Crystal, Space group, Case, Method, Result, experimental value
rutile NiF2, P4_2/mnm, "biaxial ε_∥ = +2.4%, (001) plane", B3LYP, computed E_g (direct) 5.541 eV; maximum atom-resolved spin moment 1.757 Bohr magnetons, "unstrained NiF2 (P42/mnm): band gap 9.0 eV; unstrained NiF2 (rutile with small orthorhombic distortion below TN, P42/mnm): ordered moment 1.96 μB (single crystal, for Ni, 10 K, high-energy nonresonant magnetic x-ray diffraction)"
ordered Al0.75In0.25P, P-43m, "+1% (001) biaxial strain, out-of-plane dimension fixed", GLLB-SC, computed E_g (direct) 2.922 eV, -
YAlO3, R-3c, at a pressure of 4 GPa, GGA-PBEsol, computed E_g (direct) 5.112 eV, -
K2NiF4-type Ba2SnO4, -, "biaxial ε_∥ = +1.5%, (110) plane", BLYP, computed E_g (direct) 1.969 eV, -